Calculated properties

Al₂Ru₃W(101) (P4/mmm), 11.4 Å film; DFT-PBEsol; work function: 4.3 eV
Zr2PdH2 (I4/mmm), (100) surface, 4.7 Å film; hybrid DFT (HSE06); work function: 4.0 eV
HfTi2O, (100) film, about 9 Å thick (on the ordered crystal's own axes); DFT-PBEsol; work function: 4.0 eV
Nb₄O₅(001) (P4₂/nmc), 9.6 Å film; SG4; work function: 4.0 eV
MnMoNbTa(110) (P4mm), 13.2 Å film; MS0 (remark: doubtful: the cells may be in different spin or electronic states, so their differences needn't come from the stated change); work function: 4.5 eV
InZnPtZr, (110) slab, about 9 Å thick, with Cd for the outermost In; hybrid DFT (HSE06) (remark: doubtful: this k-mesh is coarse for a metal); work function: 4.4 eV
2H-TaS₂, 2D slab, 1 layer; r²SCAN+D3(BJ); work function: 6.0 eV; vs experiment: TaS2 (P63/mmc): work function = 5.6 eV
ordered HfTa₀.₅Nb₀.₅O₄(100) (Cmm2), 10.2 Å film; HSE12s (remark: doubtful: a label or description may not fit the structure that was computed); work function: 4.0 eV
Nb₂Ta₂Hf, (0001) slab, about 10 Å thick (on the ordered crystal's own axes), with Mo for the outermost Ta; LDA+SOC; work function: 4.5 eV
Mo₄Nb₅(101) (I4/mmm), 12.1 Å film; hybrid DFT (HSE06); work function: 3.7 eV
PtPd3 (I4/mmm), (100) surface, 3.9 Å film; mBEEF; work function: 5.1 eV
InCo₂Nb₂(100) (P4/mbm), 14.0 Å film; DFT-PBEsol; work function: 4.2 eV
Pt₆Y₂P(0001) (R3̄m), 11.3 Å film; DFT (r2SCAN); work function: 4.7 eV
Nb₂HfCN₂(110) (I4mm), 11.1 Å film; hybrid DFT (HSE06) (remark: doubtful); work function: 2.8 eV
MgPtIn (F-43m), (110) surface, 13.4 Å film; r²SCAN+SOC; work function: 4.0 eV
RuPS(001) (P2₁/c), 8.1 Å film; MVS; work function: 5.1 eV
RhNbTaTi(110) (P4mm), 9.0 Å film; mBEEF; work function: 4.2 eV
FeCoNi2 (P-3m1), (11-20) surface, 3.7 Å film; DFT (r2SCAN); work function: 4.1 eV
Ti4NiGaN2 (P-6m2), (11-20) surface, 5.9 Å film; DFT-PBEsol; work function: 3.3 eV
V₅Se₂S₂(001) (C2/m), 6.4 Å film; DFT (LDA) (remark: doubtful); work function: 3.9 eV
MoPt3Pd3, (0001) film, about 9 Å thick (on the ordered crystal's own axes); DFT (r2SCAN); work function: 5.2 eV
Rh₂V, (100) slab, about 10 Å thick; AM05; work function: 4.1 eV
Au₂NiLa(001) (Cmcm), 3.7 Å film; r²SCAN+rVV10 (remark: doubtful); work function: 4.7 eV
Al₂ZnAu₈(001) (P1̄), 19.8 Å film; DFT-PBEsol (remark: doubtful: the cells may differ in a second way, such as a distortion that only some of them made, so their differences needn't come from the stated change); work function: 5.0 eV